Simulation summary

LuInB2O6 (R-3), on the lattice of LuGaB2O6 / HSEsol / calculated E_g (direct) 6.935 eV
ordered Mg₀.₂Zn₀.₈Se₀.₆Te₀.₄ (#8) / PET-MAD-S 1.6 (machine-learned potential) / ΔH_f -0.9 eV atom⁻¹
B2 PdIn, +1.6% uniaxial strain along [110] / r²SCAN / average DOS within approximately ±0.2 eV of the Fermi level 0.312 states/eV per atom / mean Fermi speed 11.12 10⁵ m/s / E_strained − E_unstrained 1.006 meV atom⁻¹ / applied uniaxial stress (σ > 0 for tension) 1.643 GPa
ordered Cd₀.₅Hg₀.₅Se₀.₅Te₀.₅ (#25) / PBEsol / minimum optical phonon frequency ω_min at the Γ point (imaginary modes negative) 23.25 1/cm / mean phonon thermal conductivity κ_ph at a temperature of 300 K 1.330 W/(m·K) / κ_l,avg (300 K, no isotope scattering) 1.335 W/(m·K)
ordered MgSe₀.₂₅Te₀.₇₅ (#160), -1.6% biaxial strain in the (0001) plane / r²SCAN / V/N 31 Å³/atom
Zn₆S₃SeTe₂ (#156) / LDA / V/N 22 Å³/atom
Y₃RhAl₃Sn₂ (#189) / PBEsol / elastic tensor component C33 168.8 GPa / elastic tensor component C44 84.62 GPa / Poisson's ratio (Voigt–Reuss–Hill average) 0.223 / longitudinal wave velocity of the polycrystalline aggregate 5.303 km/s / polycrystalline transverse sound velocity 3.165 km/s / θ_D from elastic constants 376.7 K
ZnHgTe2 (P3m1), -3% biaxial strain in the (11-20) plane / M08-SO / calculated band gap 2.3 eV
ordered Cd₀.₈Hg₀.₂Te (#160) / WC / V/N 34 Å³/atom
PtAg2In (I-4m2) / r²SCAN / average DOS within approximately ±0.2 eV of the Fermi level 0.318 states/eV per atom / mean Fermi speed 11.21 10⁵ m/s / unscreened plasma energy averaged over polarisation directions 7.929 eV / basal-plane Drude plasma energy ħω_p 7.643 eV / Drude ħω_p (c-axis component) 8.473 eV / directionally averaged resistivity–mean free path product 9.162 10⁻¹⁶ Ω m²
LiCd2GaTe4 (I-42m), at 3 GPa / PBEsol / V/N 29 Å³/atom
Zn₄Mg₂Se₄TeS (#8) / LDA (remark: doubtful) / hole conductivity effective mass (directional harmonic mean) 0.417 m₀
ZrAgAu (#107) / RPA@PBEsol (remark: doubtful: it includes the strain energy of another functional's geometry) / ΔH_f -0.4 eV atom⁻¹
Ir₃Zn (#123) / r²SCAN / minimum optical phonon frequency ω_min at the Γ point (imaginary modes negative) 102.7 1/cm
Ga₅AlP₄As₂ (#156) / r²SCAN / minimum optical phonon frequency ω_min at the Γ point (imaginary modes negative) 44.97 1/cm / mean phonon thermal conductivity κ_ph at a temperature of 300 K 27.57 W/(m·K) / lattice thermal conductivity perpendicular to the c axis at 300 K 33.09 W/(m·K) / κ_ph ∥ c at 300 K 16.53 W/(m·K) / κ_l,avg (300 K, no isotope scattering) 28.29 W/(m·K)
CsMgAgSe₂ (#67) / PBEsol (remark: doubtful) / electron effective mass 0.39 m₀
Pd2AgSn (P4/mmm) / MACE-MPA-0 (machine-learned potential) / elastic tensor component C44 37.22 GPa / Poisson's ratio (Voigt–Reuss–Hill average) 0.410
Mg₃Hf₂ZrPd₆ (#71) / PET-OMAD-S (machine-learned potential) / V/N 17 Å³/atom
ordered In₀.₈Ga₀.₂P (#82) / LDA / elastic tensor component C13 57.98 GPa / elastic tensor component C33 107.8 GPa / elastic tensor component C44 49.49 GPa / Poisson's ratio (Voigt–Reuss–Hill average) 0.284 / H_V (empirical estimate) 5.681 GPa / longitudinal wave velocity of the polycrystalline aggregate 5.109 km/s
SrGeP₂O₈ (#12) / r²SCAN+D3(BJ) / V/N 12 Å³/atom; vs expt.: SrGeP2O8 (C2/c): volume 12.17 Å³/atom (293 K, diffraction)
Cd₃Zn₃S₂Te₄ (#156), +1.12% shear strain between [1-100] and [0001] / PET-OMAD-S (machine-learned potential) (remark: without LO-TO splitting) / top zone-centre optical mode 301 1/cm
In₂GaBSb₄ (#25) / PET-OMAD-S (machine-learned potential) / bulk modulus 52 GPa
HfTiPd6Zn4 (I4/mmm) / r²SCAN+D3(BJ) (remark: doubtful: the cell and its end members may not have kept one structure) / mixing energy relative to TiPd₃Zn₂ and HfPd₃Zn₂ in the P4/mmm structure 3.897 meV atom⁻¹
RuAg (#51) / BEEF-vdW / average DOS within approximately ±0.2 eV of the Fermi level 1.047 states/eV per atom / mean Fermi speed 2.941 10⁵ m/s
Ag₂BiGaSe₄ (#82) / r²SCAN (remark: without LO-TO splitting) / top zone-centre optical mode 224 1/cm
Na₂KPS₄ (#121), on the lattice of Na2TlPS4 / r²SCAN / nearest-neighbor distance averaged over all atoms 2.389 Å / mean distance between the potassium site and the 8 closest atoms 3.408 Å
LaAs₂O₄I (#123) / LDA / calculated band gap 0.0 eV
InAl3AsSb3 (Amm2) / MGGAC / electron effective mass 0.16 m₀
CsKPbF₆ (#156), -2% biaxial strain in the (0001) plane / HSE06+BSE / E_b (lowest direct exciton) 2.748 eV / lowest dipole-allowed exciton energy 3.464 eV / index of refraction at 589 nm (excitons included) 1.654
ordered ScOI₀.₂₅Br₀.₇₅ (#8) / MACE-MPA-0+D3(BJ) (machine-learned potential) (remark: doubtful: the cell and its end members may not have kept one structure) / mixing energy relative to ScOI and ScOBr in the C2/m structure 7.381 meV atom⁻¹
SiGe (P3m1) / HSE06 / ΔH_f 0.0 eV atom⁻¹
CaAgO₂ (#12) / r²SCAN / ΔH_f -1.7 eV atom⁻¹